Formula & Functional & Remark & ω$_{max}$(Γ) [cm⁻¹] & measured \\
\hline
rocksalt CsCl & PBEsol & without LO-TO splitting & 98 & CsCl (Pm-3m): highest zone-centre phonon = 101 cm⁻¹ (film, far-infrared transmission) \\